compound & space group & case & functional & bulk elastic modulus [GPa] & lab value \\
\hline
rock-salt ScBi & - & - & PET-OMAD-S (machine-learned potential) & 56 & - \\
Ta2NbN3 & P-6 & - & r2SCAN & 313 & - \\
Sr2NI & R-3m & - & PBEsol & 47 & - \\
ordered Si0.875Ge0.125 & P-43m & - & PET-OMAD-S (machine-learned potential) & 85 & - \\
YLuV2O8 & I-4m2 & - & PBEsol & 143 & - \\
gray antimony (Sb) & - & under 0.5 GPa & PBEsol & 47 & Sb (R-3m) at ambient pressure: bulk modulus = 38.3 GPa (298 K) \\
rock-salt TiN & Fm-3m & - & PBEsol & 302 & bulk modulus = 292 GPa \\
ordered Sn0.25Si0.75 & P3m1 & - & PBEsol & 74 & - \\
ordered Ta0.5Nb0.5Mo & Fm-3m & - & r2SCAN & 233 & - \\
ordered AlP0.5As0.5 & P3m1 & - & PBEsol & 79 & - \\
rock-salt CaTe & Fm-3m & - & PBEsol & 41 & bulk modulus = 42 GPa (NaCl type, mean cation polyhedral modulus, equals crystal's by symmetry) \\
Y2TlAg & Fm-3m & - & PET-OMAD-S (machine-learned potential) & 64 & - \\
alpha-GeTe & R3m & +1% biaxial strain in the (0001) plane & PBEsol & 42 & unstrained GeTe (R3m): bulk modulus = 36.7 GPa (resonant ultrasound spectroscopy at room temperature) \\
zinc-blende CdS & F-43m & at 4 GPa & PBEsol & 80 & CdS (P63mc) at ambient pressure: bulk modulus = 62 GPa \\
TiNbN & P3m1 & - & PBEsol & 229 & - \\
B2 YIr & Pm-3m & - & PBEsol & 145 & - \\
TiC & Fm-3m & using the ZrC cell parameters & PBEsol & 77 & unstrained TiC (rock-salt, Fm-3m): bulk modulus = 242 GPa \\
NaLi2Co3O6 & C2/m & - & PBEsol & 156 & - \\
NaI & Fm-3m & - & PBEsol & 17 & bulk modulus = 15.1 GPa (piston volume) \\
NbV2B6 & R-3m & - & PBEsol & 297 & - \\
Nb2WCN2 & P3m1 & - & PBEsol & 353 & - \\
cubic Li2S & - & under 20 GPa & PBE & 110 & Li2S (Fm-3m) at ambient pressure: bulk modulus = 41 GPa \\
MgSr & Pm-3m & - & PBEsol & 21 & - \\
AlN & F-43m & - & PBE & 194 & AlN (wurtzite, P63mc): bulk modulus = 210 GPa (300 K) \\
MgZnO2 & R-3m & -0.8% uniaxial strain along [1-100] & PBEsol & 175 & - \\
zinc-blende CdTe & F-43m & - & LDA & 45 & bulk modulus = 42.1 GPa \\
ordered AlSb0.5P0.5 & P-4m2 & - & PBE & 63 & - \\
SrHgO2 & R-3m & - & PBEsol & 62 & - \\
ordered SrTe0.5Se0.5 & P4/mmm & - & PET-OMAD-S (machine-learned potential) & 36 & - \\
zircon-type HfSiO4 & - & - & PBEsol & 235 & - \\
HfZrBSi & P4/mmm & - & PBEsol & 143 & - \\
NaCl-type YS & - & under 0.5 GPa & PBEsol & 106 & YS (Fm-3m): bulk modulus = 93 GPa (powder, high-pressure energy-dispersive XRD) \\